{"formula": "monoclinic PtNi3", "sg": "No. 15", "case": "(001) facet, 3.7 Å film", "xc": "LDA", "calculated band gap [eV]": 0.00}
{"formula": "cubic AgCuNiSn", "sg": "No. 216", "case": "(110) facet, 6.7 Å film", "xc": "r2SCAN", "remark": "doubtful", "density of states within about 0.2 eV of the Fermi level [states/eV per atom]": 0.461}
{"formula": "trigonal Ge3SSeTe", "sg": "No. 156", "xc": "HSE06@PBE", "calculated widest gap near the Fermi level [eV]": 0.488, "calculated gap between filled and empty levels [eV]": 0.488}
{"formula": "trigonal PtSeTe", "sg": "No. 156", "xc": "rev-vdW-DF2", "remark": "doubtful: it includes the strain energy of another functional's geometry", "formation energy [eV/atom]": -0.30}
{"formula": "θ-Al2O3", "sg": "No. 12", "case": "(100) facet, 22.9 Å film", "xc": "HSE06@PBE", "ionization energy [eV]": 8.15}
{"formula": "beta-Ga2O3", "sg": "C2/m", "case": "(001) surface, 11.3 Å film", "xc": "PBEsol", "electron affinity [eV]": 5.68, "lab value": "Ga2O3 (C2/m): electron affinity = 4 eV"}
{"formula": "anatase-type ZrO2", "case": "(110) facet, 8.5 Å film", "xc": "PBEsol", "electron affinity [eV]": 2.74, "lab value": "ZrO2 (phase not stated): electron affinity = 2.07 eV"}
{"formula": "GaP", "sg": "R-3m", "case": "(0001) surface, 19.3 Å film", "xc": "PET-MAD-S 1.6 (machine-learned potential)", "surface energy [J/m2]": 1.55, "lab value": "GaP (F-43m): surface energy = 0.94 J/m² ((110) face, fracture energy, fracture experiments)"}
{"formula": "zinc-blende ZnS", "case": "(110) facet, 11.4 Å film", "xc": "LDA", "electron affinity [eV]": 4.05, "lab value": "electron affinity = 3.8 eV ((110) face, photoemission ionisation energy minus band gap)"}
{"formula": "cubic CoCu2", "sg": "No. 225", "case": "(110) facet, 5.9 Å film", "xc": "PBEsol", "remark": "doubtful: it includes the strain energy of another functional's geometry", "surface energy [J/m2]": 1.85}
{"formula": "monoclinic ordered Zr0.5Ti0.5O2", "sg": "No. 11", "case": "(010) facet, 7.7 Å film", "xc": "PBEsol", "electron affinity [eV]": 3.64}
{"formula": "shandite-type Co3Pb2S2", "case": "Al atom occupying a Pb lattice site (8-fold site), 12.5% Al", "xc": "r2SCAN", "density of states within about 0.4 eV of the Fermi level [states/eV per atom]": 0.450, "spin polarisation near the Fermi level [%]": -49.43, "net spin moment of the cell [μB]": 16, "largest spin moment on one atom [μB]": 1.478}